Task: estimate the GGA-PBEsol result for Ge4Si2Ta3 (No. 5).
Answer: volume 15.3 A^3/atom

Q: What does GGA-PBEsol give for In2Al3Sb5 (R3m)?
A: The volume is 31.2 A^3/atom.

Q: What does GGA-PBE give for BaS2 (No. 15)?
A: The volume is 29.9 A^3/atom.
Experiment gives it a volume of 29.04 Å³/atom (diffraction).

Q: What does GGA-PBEsol give for cubic antiperovskite AsBa3N?
A: The volume is 30.5 A^3/atom.

Task: estimate the GGA-PBEsol result for Ba2O6SbV (No. 225).
Answer: volume 13.2 A^3/atom

Task: estimate the PW91 result for Br3Cl3Cs2PbSn (No. 6).
Answer: volume 36.9 A^3/atom

Task: estimate the MACE-MPA-0 (machine-learned potential) result for V3B4 (Immm).
Answer: volume 8.6 A^3/atom
In experiments on it, the volume is 8.52 Å³/atom (diffraction).

Task: estimate the GGA-PBEsol result for CeFeSi (No. 129).
Answer: volume 17.6 A^3/atom

Task: estimate the PET-OMat-S (machine-learned potential) result for tetragonal AgInS2.
Answer: volume 25.2 A^3/atom
Experimentally, it has a volume of 24.16 Å³/atom (diffraction).

Task: estimate the GGA-PBEsol result for MnO4W (No. 13).
Answer: volume 11.2 A^3/atom
Experiment gives it a volume of 11.53 Å³/atom (diffraction).

Q: What does GGA-PBEsol give for NiPdSi2 (No. 31)?
A: The volume is 13.3 A^3/atom.

Task: estimate the PET-OMAD-S (machine-learned potential) result for BaNiS2 (No. 129).
Answer: volume 20.7 A^3/atom
Experimentally, it has a volume of 21.82 Å³/atom (diffraction).

Task: estimate the GGA-PBEsol result for Ba4Cl3F4I (No. 107).
Answer: volume 24.3 A^3/atom

Q: What does GGA-PBEsol give for Li2NbO6Sb (No. 38)?
A: The volume is 14.2 A^3/atom.

Task: estimate the PBE+D3(BJ) result for NbSe4Y (No. 10).
Answer: volume 24.2 A^3/atom

Q: What does r²SCAN give for Ba2CaO12SrZr4 (No. 139)?
A: The volume is 14.5 A^3/atom.

Task: estimate the GGA-PBEsol result for MoPt2-type Ni2V.
Answer: volume 11.0 A^3/atom
Measurements on it find a volume of 11.57 Å³/atom (diffraction).

Task: estimate the r²SCAN result for cubic BaTiO3 (Pm-3m).
Answer: volume 12.8 A^3/atom
In the lab, it shows a volume of 12.86 Å³/atom (diffraction).

Q: What does PET-OMat-S (machine-learned potential) give for InZnSiN3 (Cc)?
A: The volume is 12.2 A^3/atom.

Q: What does GGA-PBE give for AlGa2P3 (No. 44)?
A: The volume is 20.9 A^3/atom.

Q: What does PET-OMat-S (machine-learned potential) give for CuRu (No. 123)?
A: The volume is 13.0 A^3/atom.

Q: What does GGA-PBE give for CoCu (No. 12)?
A: The volume is 11.5 A^3/atom.

Q: What does GGA-PBEsol give for Ge2MoSi2Ti (No. 5)?
A: The volume is 14.4 A^3/atom.

Q: What does PET-MAD-S 1.6 (machine-learned potential) give for ThSi2-type BaGe2?
A: The volume is 28.0 A^3/atom.
Measurements on it find a volume of 27.76 Å³/atom (diffraction).

Q: What does PET-OMAD-S (machine-learned potential) give for AlAs2Ga3N2 (No. 6)?
A: The volume is 16.2 A^3/atom.

Task: estimate the PET-OMat-S (machine-learned potential) result for MoTi (No. 12).
Answer: volume 16.2 A^3/atom

Task: estimate the SevenNet-l3i5 (machine-learned potential) result for LaScNb2O8 (Cm).
Answer: volume 14.1 A^3/atom

Task: estimate the GGA-PBEsol result for GeS5Se3Sn3 (No. 1).
Answer: volume 23.4 A^3/atom

Q: What does PET-OMat-S (machine-learned potential) give for Ni2ScSi2 (No. 139)?
A: The volume is 13.9 A^3/atom.

Task: estimate the PET-MAD-S 1.6 (machine-learned potential) result for Ag4La3Sn4 (No. 71).
Answer: volume 25.3 A^3/atom

Task: estimate the PET-OMat-S (machine-learned potential) result for cubic Br3CdCs.
Answer: volume 35.5 A^3/atom
When it is measured, the volume is 30.28 Å³/atom (diffraction).

Q: What does r²SCAN give for Ca2Sn (P63/mmc)?
A: The volume is 30.0 A^3/atom.